Calculated properties

When SnSiO4 in C2221 is calculated with HSE06@PBE, the calculated widest gap near the Fermi level is 4.823 eV and the calculated gap between filled and empty levels is 4.823 eV. We ran r2SCAN on a Pb atom occupying an In lattice site in ordered Sc0.75In0.25N in I4/mmm (1-in-4 replacement) and found that its calculated widest gap near the Fermi level is 0.504 eV and its calculated gap between filled and empty levels is 0.000 eV. When Ba2SrO3 in P-3m1 is calculated with HSE06, the calculated widest gap near the Fermi level is 3.780 eV and the calculated gap between filled and empty levels is 3.780 eV. When In substituting for Al in AlGaO3 in P-1 (1 in 6) is calculated with HSE06@PBE, the calculated widest gap near the Fermi level is 4.596 eV and the calculated gap between filled and empty levels is 4.596 eV. In the lab, AlGaO3 (alloy, R-3c) shows a band gap of 6.45 eV (film, XPS energy-loss onset). When neutral Al on the Ga site (site 1 of 3) in ordered Ga0.5Al0.5Sb in Cm (supercell size: 36 atoms) is calculated with HSE06@PBE, the calculated widest gap near the Fermi level is 1.090 eV and the calculated gap between filled and empty levels is 1.090 eV. We ran B3LYP on a neutral vacancy on the Ga sublattice (site 2 of 2) in ordered In0.2Ga0.4Al0.4N in R3m (supercell size: 30 atoms) and found that its calculated widest gap near the Fermi level is 1.271 eV, its calculated gap between filled and empty levels is 0.820 eV, its net spin moment of the cell is 2.997 μB and its largest spin moment on one atom is 0.519 μB. We ran PBEsol on ordered CdSe0.5Te0.5 in Pmn21 and found that its calculated widest gap near the Fermi level is 0.317 eV and its calculated gap between filled and empty levels is 0.317 eV. We ran HSE06 on Mg6CdO7 in R-3m and found that its calculated widest gap near the Fermi level is 4.133 eV and its calculated gap between filled and empty levels is 4.133 eV. When a neutral vacancy on the O sublattice (next to 3 Al) in ordered InGa0.5Al0.5O3 in P-6m2 (supercell size: 30 atoms) is calculated with HSE06@PBE, the calculated widest gap near the Fermi level is 2.039 eV and the calculated gap between filled and empty levels is 0.857 eV. We ran HSE06+D3(BJ)-ATM on ordered GaTe0.5Se0.5 in P3m1 and found that its calculated widest gap near the Fermi level is 0.863 eV and its calculated gap between filled and empty levels is 0.863 eV. In the lab, GaTe0.5Se0.5 (alloy, monoclinic, C2/m) shows a band gap of 1.8 eV (nanostructure, photoluminescence). We ran mBJ on ordered In0.2Al0.8P in Cm and found that its calculated widest gap near the Fermi level is 1.855 eV and its calculated gap between filled and empty levels is 1.855 eV. When a Ni atom occupying a Cd lattice site (site 2 of 3) in Mg2ZnCd3O6 in Cm (1-in-6 replacement) is calculated with HSE06 (remark: doubtful), the calculated widest gap near the Fermi level is 1.652 eV. We ran PBEsol on a Cd atom occupying an Al lattice site (site 1 of 2) in aluminum trifluoride in Cmcm (1-in-6 replacement) and found that its calculated widest gap near the Fermi level is 6.445 eV and its calculated gap between filled and empty levels is 0.000 eV. Experimentally, undoped AlF3 (R-3c) has a band gap of 11.0 eV (approximate value). We ran LDA on neutral Pb on the Sn site in Pb2SnTiO6 in P4mm (supercell size: 40 atoms) and found that its calculated widest gap near the Fermi level is 1.692 eV and its calculated gap between filled and empty levels is 1.692 eV. We ran PBE on a S atom occupying a Cl lattice site in Pb2F2ClBr in P4mm (1-in-4 replacement) and found that its calculated widest gap near the Fermi level is 2.185 eV and its calculated gap between filled and empty levels is 0.529 eV. We ran LDA on Ga6PAs5 in P3m1 and found that its calculated widest gap near the Fermi level is 0.413 eV and its calculated gap between filled and empty levels is 0.413 eV. When ordered Hf0.75Zr0.25O2 in Pmm2 is calculated with PBEsol, the calculated widest gap near the Fermi level is 4.295 eV and the calculated gap between filled and empty levels is 4.295 eV. We ran PBEsol on a neutral Si-on-Ti antisite in TiSiN2O in Cc (40-atom cell) and found that its calculated widest gap near the Fermi level is 2.467 eV and its calculated gap between filled and empty levels is 2.467 eV. When neutral Cu on the P site in enargite-type copper thiophosphate (supercell size: 32 atoms) is calculated with WC, the calculated widest gap near the Fermi level is 0.809 eV and the calculated gap between filled and empty levels is 0.000 eV. When a Sb atom occupying a Mg lattice site in double perovskite barium magnesium tungstate in Fm-3m (1-in-4 replacement) is calculated with LDA, the calculated widest gap near the Fermi level is 0.437 eV and the calculated gap between filled and empty levels is 0.000 eV. When neutral Al on the Ga site in ordered In0.5Ga0.5AlO3 in R3 (supercell size: 40 atoms) is calculated with HSE06@PBE, the calculated widest gap near the Fermi level is 5.008 eV and the calculated gap between filled and empty levels is 5.008 eV. When a Zn atom occupying a Co lattice site in layered lithium cobaltate in R-3m (1-in-7 replacement) is calculated with r²SCANh, the calculated widest gap near the Fermi level is 2.658 eV, the calculated gap between filled and empty levels is 0.000 eV, the net spin moment of the cell is 1 μB and the largest spin moment on one atom is 0.117 μB. We ran HSE06@PBE on Mo substituting for Ta in monoclinic LaTaO4 in P21/c (1 in 4) and found that its calculated widest gap near the Fermi level is 2.573 eV, its calculated gap between filled and empty levels is 1.605 eV, its net spin moment of the cell is 1 μB and its largest spin moment on one atom is 0.737 μB. We ran r²SCAN+D3(BJ) on neutral Se on the Te site in ordered WSSe0.5Te0.5 in P3m1 (supercell size: 24 atoms) and found that its calculated widest gap near the Fermi level is 0.716 eV and its calculated gap between filled and empty levels is 0.716 eV. When a Se atom occupying a Cl lattice site (site 1 of 2) in alpha-molybdenum trichloride (1-in-24 replacement) is calculated with LDA (remark: doubtful), the calculated widest gap near the Fermi level is 0.329 eV. We ran r²SCAN0 on BN in P-6m2 and found that its calculated widest gap near the Fermi level is 6.777 eV and its calculated gap between filled and empty levels is 6.777 eV. Experiment gives it an optical gap of 6.04 eV (deep-UV cryogenic micro-photoluminescence of the exciton). When a neutral vacancy on the O sublattice in bismuth oxyselenide in I4/mmm (supercell size: 25 atoms) is calculated with LDA (remark: doubtful), the calculated widest gap near the Fermi level is 0.487 eV. When a Zn atom occupying a Cu lattice site in sodium cuprate(III) in C2/m (1-in-6 replacement) is calculated with PBE, the calculated widest gap near the Fermi level is 0.264 eV. When Lu substituting for Y (site 1 of 2) in Y2TaNbO8 in C2 (1 in 4) is calculated with BLYP, the calculated widest gap near the Fermi level is 3.562 eV and the calculated gap between filled and empty levels is 3.562 eV. When TiSn2Se6 in P-3m1 is calculated with PBE0, the calculated widest gap near the Fermi level is 1.458 eV and the calculated gap between filled and empty levels is 1.458 eV. When PtSSe in P3m1 is calculated with HSE06, the calculated widest gap near the Fermi level is 0.485 eV and the calculated gap between filled and empty levels is 0.485 eV. We ran HSE06 on a neutral vacancy on the F sublattice (site 3 of 3) in Mg3FeF8 in Cmmm (supercell size: 24 atoms) (remark: doubtful) and found that its calculated widest gap near the Fermi level is 1.661 eV.